First-principles data

We ran DFT-PBE on a (0001)-oriented film of SnMg3 (thickness ≈ 10 Å) (remark: doubtful) and found that its N(E) within ~0.2 eV of EF is 0.348 states/eV per atom.

We ran DFT-PBEsol on a (100) slab of Ni4GeSi (Pmn21) (3.7 Å slab) and found that its workfunction is 4.82 eV.

When a (101) slab of dicobalt boride (I4/mcm) (4.8 Å slab) is calculated with DFT-PBE, the workfunction is 4.50 eV.

We ran DFT (LDA) on a (11-20) slab of CoRh (P-6m2) (7.9 Å slab) and found that its N(E) within ~0.2 eV of EF is 1.795 states/eV per atom, its spin polarization around the Fermi energy is -18.94 % and its largest single-site spin moment (m_max) is 1.845 μB.

We ran DFT-r2SCAN on TiWGe2 (Pmm2) and found that its cell parameter a is 3.129 Å, its lattice parameter b is 4.078 Å and its c is 4.910 Å.

When a neutral O-site vacancy (V_{O}) (next to 1 Mg and 3 Zn) in ZnMgO2 (P3m1) (32-atom host supercell) is calculated with DFT-PBEsol, the average nearest-neighbor outward relaxation at the defect site is -0.099 Å and the largest displacement of a host atom is 0.150 Å.

We ran DFT-PBEsol on a neutral W-site vacancy (V_{W}) in WNb2CN2 (Amm2) (30-atom host supercell) and found that its N(E) within ~0.4 eV of EF is 0.326 states/eV per atom.

When AlGaAsSb (P3m1) is calculated with DFT-PBEsol, the cell parameter a is 4.173 Å, the c is 6.886 Å, the ρ is 4.692 g/cm3, the mean nearest-neighbour (NN) spacing is 2.520 Å and the minimum nearest-neighbour distance is 2.473 Å.

When CuBa2O3 (Immm) is calculated with DFT-PBE, the mean atomic volume is 17.6 Å^3/atom.

When a neutral Cu-site vacancy (V_{Cu}) in delafossite CuLaO2 (32-atom host supercell) is calculated with DFT-PBEsol, the average nearest-neighbor outward relaxation at the defect site is 0.194 Å and the largest displacement of a host atom is 0.194 Å.

We ran SevenNet-l3i5 (machine-learned potential) on Mo-site Bi (Bi_{Mo}) in MoZrS4 (P-6m2) (1 out of 4) (remark: doubtful: it includes the strain energy of another functional's geometry) and found that its energy of substitution is 3.16 eV.

When Pt3Ca2O8 (R-3m) is calculated with SevenNet-0 (machine-learned potential), the mean atomic volume is 13.7 Å^3/atom. In experiments on it, the volume is 13.13 Å³/atom (diffraction).

When a neutral interstitial F atom (F_{i}) in BiLiO2 (Pmm2) (32-atom supercell, +4.5% in-plane biaxial strain, (100)-oriented in the ordered crystal's frame, pure-element reservoirs) is calculated with PBE+D3(BJ), the formation enthalpy is -3.01 eV.

When Se-site P (P_{Se}) (next to 3 Ti) in a sheet of Ti2TaSe6 (8.33% P doping) is calculated with DFT-PBEsol, the N(E) within ~0.4 eV of EF is 0.364 states/eV per atom.

We ran DFT-PBE on Sn substituting for In in Al3In (R-3m) (under -1.5% of biaxial strain in the (111) plane, 11.1% Sn) and found that its N(E) within ~0.4 eV of EF is 0.440 states/eV per atom.

When the (001) surface of C (Ia-3) (4.5 Å film, hydrogen-capped) is calculated with non-SCC DFTB+LJ (tight binding), the computed band gap Eg is 5.94 eV. As measured, bulk C (diamond, Fd-3m) has a band gap of 5.4 eV (300 K).